## chalcopyrite AuInTe2
HSE06+D3 results
calculated Eg: 0.21 eV

## Na2TiS3 (C2/m)
HSE06 hybrid DFT results
calculated Eg: 2.04 eV

## V2O5 (C2/m)
HSE06 hybrid DFT results
calculated Eg: 3.54 eV
experiment: V2O5 (Pmmn): band gap = 2.3 eV

## Cs2CeI6 (Fm-3m)
r2SCAN+rVV10 results
calculated Eg: 0.92 eV

## KIF4 (C2/m)
PBE0 results
calculated Eg: 5.34 eV

## Ca(ClO4)2 (C2/m)
r2SCAN meta-GGA results
calculated Eg: 6.32 eV

## NaCl-type LuN
HSE06 hybrid DFT results
calculated Eg: 0.89 eV
experiment: band gap = 1.6 eV (rock-salt)

## GdMnFe (Imma)
r2SCAN meta-GGA results
calculated Eg: 0.00 eV

## Na2Zn2O3 (P2_1/c)
r2SCAN meta-GGA results
calculated Eg: 1.57 eV

## LiTlBeF4 (P63)
HSE06 hybrid DFT results
calculated Eg: 6.50 eV

## KSrCo2O4 (I-4)
r2SCAN+U results
calculated Eg: 0.90 eV

## ZrNbBe4 (F-43m)
r2SCAN meta-GGA results
calculated Eg: 0.00 eV

## CaMgGe (Pnma)
HSE06 hybrid DFT results
calculated Eg: 0.28 eV

## CsCu2VSe4 (P2_1)
r2SCAN meta-GGA results
calculated Eg: 0.87 eV

## InSiSe3 (P2_1/c)
r2SCAN+rVV10 results
calculated Eg: 1.39 eV

## CaBiO2Cl (Cmcm)
HSE06+D3 results
calculated Eg: 4.59 eV

## ThMn4P2 (P4_2/mnm)
r2SCAN+rVV10 results
calculated Eg: 0.00 eV

## BiSn2S2Br3 (Cmc2_1)
r2SCAN+rVV10 results
calculated Eg: 1.34 eV

## ThSiS (P4/nmm)
DFT (PBE) results
calculated Eg: 0.00 eV

## CaCu2 (P6/mmm)
DFT (PBE) results
calculated Eg: 0.00 eV

## CsBaCl3 (Pnma)
HSE06 hybrid DFT results
calculated Eg: 6.51 eV

## YThTeBr5 (Pm)
HSE06 hybrid DFT results
calculated Eg: 2.54 eV

## xenotime YPO4 (I41/amd)
HSE06 hybrid DFT results
calculated Eg: 7.83 eV
experiment: optical gap = 8.55 eV (powder, 7 K, exciton peak in VUV luminescence excitation spectrum)

## Ac8Co7TeO24 (R-3)
r2SCAN+U results
calculated Eg: 0.00 eV

## CsSbI6 (C2/c)
HSE06 hybrid DFT results
calculated Eg: 0.88 eV

## Al2SiO2N2 (Cmc2_1)
HSE06 hybrid DFT results
calculated Eg: 4.20 eV
experiment: Al2SiO2N2 (beta-sialon, P63/m): band gap = 5.0 eV (ceramic)

## K2AuP (Cmcm)
HSE06 hybrid DFT results
calculated Eg: 1.47 eV

## TlGeAsTe (Pmn2_1)
r2SCAN+rVV10 results
calculated Eg: 0.10 eV

## RaBaSiS4 (Pnma)
r2SCAN+rVV10 results
calculated Eg: 3.67 eV

## NbSeBr3 (P2/c)
HSE06 hybrid DFT results
calculated Eg: 1.71 eV

## UHfN2 (R-3m)
HSE06 hybrid DFT results
calculated Eg: 0.00 eV

## NaBa2VO4(O2) (I4/mcm)
GW (G0W0@HSE06) results
calculated Eg: 4.91 eV